Simulation summary

We ran LDA on cubic SrF$_2$ (Fm$\bar{3}$m) (+2% equibiaxial strain in (110), other strain components zero) and found that its minimum optical phonon frequency ω$_{min}$ at the Γ point (imaginary modes negative) is 208.1 1/cm.
When MnMoP2 (P-3m1) is calculated with PET-OMat-S (machine-learned potential), the minimum optical phonon frequency ω$_{min}$ at the Γ point (imaginary modes negative) is 177.4 1/cm.
When Pb$_2$ZrSnO$_6$ (Fm$\bar{3}$m) is calculated with MACE-MPA-0 (machine-learned potential), the minimum optical phonon frequency ω$_{min}$ at the Γ point (imaginary modes negative) is -166.4 1/cm.
We ran PET-OMat-S (machine-learned potential) on Al3GaN4 (Pm-3m) (at 4 GPa) and found that its minimum optical phonon frequency ω$_{min}$ at the Γ point (imaginary modes negative) is 213.2 1/cm.
When wurtzite GaAs (+3.6% uniaxial deformation along [11$\bar{2}$0]) is calculated with PBE, the minimum optical phonon frequency ω$_{min}$ at the Γ point (imaginary modes negative) is 54.03 1/cm.
When alpha-NaOH (Cmcm) is calculated with PET-OMat-S (machine-learned potential), the minimum optical phonon frequency ω$_{min}$ at the Γ point (imaginary modes negative) is -160.5 1/cm.
When HfZr$_2$SiO$_8$ (Amm2) is calculated with MACE-MPA-0 (machine-learned potential), the minimum optical phonon frequency ω$_{min}$ at the Γ point (imaginary modes negative) is -60.74 1/cm.
We ran LDA on anti-CdI2-type Ag$_2$O and found that its minimum optical phonon frequency ω$_{min}$ at the Γ point (imaginary modes negative) is 135.1 1/cm.
We ran PET-MAD-S 1.6 (machine-learned potential) on TaW$_2$SiGe$_5$ (Cm) and found that its minimum optical phonon frequency ω$_{min}$ at the Γ point (imaginary modes negative) is 135.4 1/cm.
When BN (Fmm2) (-3% uniaxial deformation along [001]) is calculated with rev-vdW-DF2, the minimum optical phonon frequency ω$_{min}$ at the Γ point (imaginary modes negative) is 735.8 1/cm.
When Mg3ZnO4 (R-3m) (+1% uniaxial strain along [11-20], other dimensions held) is calculated with PBE, the minimum optical phonon frequency ω$_{min}$ at the Γ point (imaginary modes negative) is 109.5 1/cm.
We ran PBEsol on Sr$_2$HfTiO$_6$ (Amm2) and found that its minimum optical phonon frequency ω$_{min}$ at the Γ point (imaginary modes negative) is 73.05 1/cm.
We ran PBEsol on Ni$_3$Si (Pm$\bar{3}$m) and found that its minimum optical phonon frequency ω$_{min}$ at the Γ point (imaginary modes negative) is 208.7 1/cm.
When GaAl4P5 (R3m) is calculated with PBEsol, the minimum optical phonon frequency ω$_{min}$ at the Γ point (imaginary modes negative) is 65.15 1/cm.
When GeZrN2 (P-6m2) is calculated with PBE, the minimum optical phonon frequency ω$_{min}$ at the Γ point (imaginary modes negative) is -273.2 1/cm.
We ran PBEsol on Hf3TiC4 (Pm-3m) and found that its minimum optical phonon frequency ω$_{min}$ at the Γ point (imaginary modes negative) is 154.7 1/cm.
We ran LDA on ordered GaSe$_{0.5}$S$_{0.5}$ (P$\bar{3}$m1) and found that its minimum optical phonon frequency ω$_{min}$ at the Γ point (imaginary modes negative) is 16.61 1/cm.
When YCuOS (Pmm2) (under biaxial strain of +2.4% in the (001) plane) is calculated with MACE-MPA-0 (machine-learned potential), the minimum optical phonon frequency ω$_{min}$ at the Γ point (imaginary modes negative) is 91.01 1/cm.
Measurements on YAlO3 (Pnma) find a refractive index of 1.97 (mean index) and a size of the birefringence of 0.017 (single crystal, at 589 nm). Measurements on YAlO3 (orthorhombic distorted perovskite (Pbnm), Pnma) find an electronic permittivity of 3.625 (single crystal, along b, 300 K, spectroscopic ellipsometry). We ran PBEsol on YAlO$_3$ (R$\bar{3}$c) and found that its minimum optical phonon frequency ω$_{min}$ at the Γ point (imaginary modes negative) is 12.53 1/cm, its average ε$_∞$ is 4.278, its long-wavelength index of refraction (isotropic average) is 2.068 and its optical birefringence (extraordinary minus ordinary) is -0.048.
When ordered Ga$_{0.5}$Al$_{0.5}$N (P3m1) (under biaxial strain of +1% in the (0001) plane) is calculated with PBEsol, the minimum optical phonon frequency ω$_{min}$ at the Γ point (imaginary modes negative) is 183.1 1/cm.
We ran MACE-MPA-0 (machine-learned potential) on Cu2ZrSiO6 (R3) and found that its minimum optical phonon frequency ω$_{min}$ at the Γ point (imaginary modes negative) is 85.54 1/cm.
When a sheet of Ge2SSe is calculated with r²SCAN (remark: doubtful: it relaxed to a cell whose proportions differ from the given one's by over 8%), the minimum optical phonon frequency ω$_{min}$ at the Γ point (imaginary modes negative) is 42.39 1/cm.
We ran PBEsol on LuTaO$_4$ (P$\bar{4}$m2) and found that its minimum optical phonon frequency ω$_{min}$ at the Γ point (imaginary modes negative) is -151.2 1/cm.
We ran PBEsol on ordered Ge$_{0.5}$Si$_{0.5}$O$_2$ (Cmmm) (-1.2% uniaxial deformation along [100]) and found that its minimum optical phonon frequency ω$_{min}$ at the Γ point (imaginary modes negative) is 174.6 1/cm and its average ε$_∞$ is 3.919.
We ran PET-MAD-S 1.6 (machine-learned potential) on cubic LaAlO$_3$ (under biaxial strain of +1.5% in the (111) plane) and found that its minimum optical phonon frequency ω$_{min}$ at the Γ point (imaginary modes negative) is 127.8 1/cm.
As measured, unstrained ZrO2 (baddeleyite, P21/c) has a size of the birefringence of 0.07 (single crystal, at 589 nm). As measured, unstrained ZrO2 (phase not stated) has an electronic permittivity of 4.8 (refractive index squared) and a refractive index of 2.15 (visible). When ZrO$_2$ (I4$_1$/amd) (lattice parameters set to TiO$_2$ values) is calculated with PBEsol, the minimum optical phonon frequency ω$_{min}$ at the Γ point (imaginary modes negative) is -222.4 1/cm, the average ε$_∞$ is 4.610, the long-wavelength index of refraction (isotropic average) is 2.147 and the optical birefringence (extraordinary minus ordinary) is -0.112.
When ordered W$_{0.5}$Mo$_{0.5}$IrCo$_2$ (Amm2) is calculated with PET-OMat-S (machine-learned potential), the minimum optical phonon frequency ω$_{min}$ at the Γ point (imaginary modes negative) is 100.2 1/cm.
We ran PBE on TiHfCN (P4/mmm) (under biaxial strain of +1.5% in the (001) plane) and found that its minimum optical phonon frequency ω$_{min}$ at the Γ point (imaginary modes negative) is 212.4 1/cm.
When PNbS$_4$ (I$\bar{4}$) (+2% equibiaxial strain in (001), other strain components zero) is calculated with PBE, the minimum optical phonon frequency ω$_{min}$ at the Γ point (imaginary modes negative) is 91.12 1/cm.
When AlB$_2$P$_2$Sb (P3m1) (under 10 GPa pressure) is calculated with PBE, the minimum optical phonon frequency ω$_{min}$ at the Γ point (imaginary modes negative) is 85.03 1/cm.
We ran PET-OMat-S (machine-learned potential) on a nanosheet of NiO (strained +1% along both in-plane axes) and found that its minimum optical phonon frequency ω$_{min}$ at the Γ point (imaginary modes negative) is 273.6 1/cm.
When ZrSSe (C2/m) is calculated with GFN1-xTB (tight binding) (remark: doubtful: it relaxed to a cell whose proportions differ from the given one's by over 8%), the minimum optical phonon frequency ω$_{min}$ at the Γ point (imaginary modes negative) is 51.84 1/cm.